DFT results

Compound; Space group; Method; Mean atomic volume [Å3/atom]; lab value
TlSbS2; C2/c; HSE06+D3; 26.0; TlSbS2 (P-1): volume 26.66 Å³/atom (diffraction)